Q: What does DFT (PBE) give for CoTi2 in Fm-3m?
A: The volume is 16.2 Å³/atom.
When CoTi2 (Fd-3m) is measured, the volume is 12.70 Å³/atom (diffraction).

Q: What does r²SCAN+rVV10 give for ZnO in F-43m (+1.5% biaxial strain in the (001) plane)?
A: The volume is 11.8 Å³/atom.
In the lab, unstrained ZnO (P63mc) shows a volume of 11.80 Å³/atom (diffraction).

Task: estimate the AM05 result for TaWNbRu in F-43m.
Answer: volume 15.8 Å³/atom

Q: What does DFT-LDA give for Heusler HfCu2Al in Fm-3m?
A: The volume is 14.0 Å³/atom.

Task: estimate the r2SCAN meta-GGA result for A15 Zr3Sn.
Answer: volume 22.4 Å³/atom
In the lab, it shows a volume of 22.31 Å³/atom (diffraction).

Q: What does DFT (PBE) give for GaAl2PAs2 in I-4m2?
A: The volume is 22.8 Å³/atom.

Task: estimate the DFT (PBEsol) result for CdZnS2 in P-4m2.
Answer: volume 21.9 Å³/atom

Q: What does PET-OMAD-S (machine-learned potential) give for TaNb3Ru4Sb4 in P-43m?
A: The volume is 19.1 Å³/atom.

Task: estimate the AM05 result for antifluorite Li2S ((111)-plane biaxial strain: -1.2%).
Answer: volume 15.1 Å³/atom
Measurements on unstrained Li2S (Fm-3m) find a volume of 15.62 Å³/atom (diffraction).

Q: What does revTPSS give for rock-salt NaH?
A: The volume is 13.7 Å³/atom.
As measured, it has a volume of 14.53 Å³/atom (diffraction).

Task: estimate the TPSS result for AlBAs2 in R3m (external pressure of 10 GPa).
Answer: volume 16.9 Å³/atom

Q: What does DFT (PBE) give for Ca4Se3S in Pm-3m?
A: The volume is 26.0 Å³/atom.

Q: What does DFT-LDA give for Al3BN4 in Cm?
A: The volume is 9.1 Å³/atom.

Q: What does r2SCAN meta-GGA give for B1 SrS (external pressure of 4 GPa)?
A: The volume is 25.9 Å³/atom.
In experiments on SrS (Fm-3m) at ambient pressure, the volume is 27.27 Å³/atom (diffraction).

Task: estimate the DFT (PBEsol) result for K2Mg2SbP in Imma.
Answer: volume 28.2 Å³/atom

Task: estimate the SCAN result for LiGaGe in F-43m.
Answer: volume 17.7 Å³/atom
In experiments on LiGaGe (P63mc), the volume is 17.07 Å³/atom (diffraction).

Q: What does r2SCAN meta-GGA give for 3C-BaRuO3 (remark: doubtful)?
A: The volume is 13.0 Å³/atom.
Experiment gives BaRuO3 (R-3m) a volume of 13.78 Å³/atom (diffraction).

Q: What does DFT-LDA give for TiMo3 in P2/m?
A: The volume is 15.0 Å³/atom.

Task: estimate the r2SCAN meta-GGA result for hcp Mg in P6_3/mmc.
Answer: volume 22.6 Å³/atom
In experiments on it, the volume is 23.24 Å³/atom (diffraction).

Q: What does r2SCAN meta-GGA give for rock-salt InN in Fm-3m?
A: The volume is 12.6 Å³/atom.
Measurements on InN (P63mc) find a volume of 15.39 Å³/atom (diffraction).

Task: estimate the PBE+D2 result for graphite (C) in P63/mmc.
Answer: volume 8.5 Å³/atom
Experimentally, it has a volume of 8.82 Å³/atom (diffraction).

Q: What does WC give for zinc-blende ZnSe (-1% uniaxial strain parallel to [001])?
A: The volume is 22.2 Å³/atom.
When unstrained ZnSe (F-43m) is measured, the volume is 22.55 Å³/atom (diffraction).

Q: What does PET-OMAD-S (machine-learned potential) give for Ca2ZnN2 in I4/mmm (external pressure of 8 GPa)?
A: The volume is 14.4 Å³/atom.
As measured, Ca2ZnN2 (I4/mmm) at ambient pressure has a volume of 16.26 Å³/atom (diffraction).

Q: What does MACE-MPA-0 (machine-learned potential) give for Ag3Sn in Pm-3m?
A: The volume is 19.6 Å³/atom.
Experimentally, Ag3Sn (Pmmn) has a volume of 18.49 Å³/atom (diffraction).